Computed values

Formula, Space group, Case, Method, Remark, Result, experimental value
Hf3ZrN4Cl4, Cm, -, PBE+D3(BJ), -, lattice parameter a 18.48 Å; unit-cell parameter b 3.573 Å; c-axis length 6.189 Å; crystallographic density D_x 6.741 g/cm^3; nearest-neighbor distance averaged over all atoms 2.317 Å; interaxial angle β in the conventional cell 96.40 °, -
AlBN2, Pmc21, "Ge substituting for B, 1 in 8", HSE06@PBE, -, computed largest E_g near the Fermi energy 2.227 eV; computed E_gap (HOMO-LUMO) 1.297 eV; total spin magnetic moment of the cell 1 Bohr magnetons; max. atomic spin moment m_s 0.103 Bohr magnetons, -
zinc-blende boron phosphide, -, "(110) surface, 11.2 Å thick", WC, -, computed bandgap 0.21 eV, bulk BP (F-43m): band gap 2.0 eV (298 K)
LiAlCo4Se8, F-43m, "neutral antisite lithium on the cobalt sublattice (Li_Co), 28-atom supercell, referenced to the pure elements", PBEsol, -, energy of formation -0.05 eV, -
SnSi5C6, P3m1, "neutral Sn vacancy, 48-atom cell, from the pure elements", MACE-MPA-0 (machine-learned potential), -, energy of formation 2.40 eV, -
SnGe, R-3m, "neutral antisite tin on the germanium sublattice (Sn_Ge), 28-atom cell, Sn-rich growth conditions", SevenNet-0 (machine-learned potential), -, energy of formation 0.13 eV, -
Ga3PAsSb, P3m1, "(11-20) surface, 4.0 Å thick", LDA, -, CBM depth below vacuum 3.95 eV, -
Ti3CN2, P-3m1, "neutral nitrogen vacancy (V_N), 24-atom supercell", PBE, -, density of states within about 0.4 eV of the Fermi energy 0.378 states/eV per atom, -
LiSbSe2, -, "substitutional sulfur impurity at the selenium site (S_Se) (6-fold site) in a sheet, 1 out of 16", PET-MAD-S 1.6 (machine-learned potential), -, substitution energy -0.17 eV, -
niningerite (magnesium sulfide), -, "neutral sulfur vacancy (V_S), 32-atom cell, Mg-rich growth conditions", WC, doubtful: it includes the strain energy of another functional's geometry, energy of formation 1.30 eV, -
WZ indium phosphide, -, "(10-10) surface, 3.6 Å thick", PBE, -, computed smallest direct gap 2.088 eV, "InP (P63mc): band gap 1.42 eV (nanostructure, 300 K, photoluminescence)"
Cu3Au-type VIr3, -, "(111) surface, 4.4 Å thick", r2SCAN, -, specific surface energy 2.62 J/m2, -